- AgBi2F8 (space group C2/m), (110) surface, 10.5 Å film: GAM calculated band gap 0.0 eV
- LaPd4Pt2Sb (space group P-4m2): DFT (PBEsol) calculated band gap 0.0 eV
- Mg2Ag3In (space group Cmmm): DFT (PBEsol) calculated band gap 0.0 eV
- HfFeIrGa(1 1 0) surface (space group F-43m), 4.3-Å-thick slab: DFT (PBEsol) calculated band gap 0.0 eV
- Pb5S2SeTe2(0 1 0) surface (space group Imm2), 9.3-Å-thick slab: revTPSS calculated band gap 0.9 eV
- AgSnSiP3 (space group P1): hybrid DFT (HSE06) calculated band gap 0.2 eV
- VCl3 (vanadium trichloride) (space group P-31m): rVV10 calculated band gap 0.0 eV [lab value: VCl3 (R-3): band gap = 2.08 eV (film, 1 layer, 4.3 K, scanning tunnelling spectroscopy)]
- MgBeSi2AsP3 (space group P1): HSE03 calculated band gap 1.7 eV
- YFePdSi2(1 0 0) surface (space group I-4m2), 11.8-Å-thick slab: HISS calculated band gap 0.0 eV
- Au5Al(10-10) surface (space group P-62m), 4.3-Å-thick slab: hybrid DFT (HSE06) calculated band gap 0.0 eV
- Sc6NiGa5(0 1 0) surface (space group Cmmm), 13.9-Å-thick slab: DFT (PBEsol) calculated band gap 0.0 eV
- Ba3Pb2Nb4O15 (space group P3m1): hybrid DFT (HSE06) calculated band gap 4.2 eV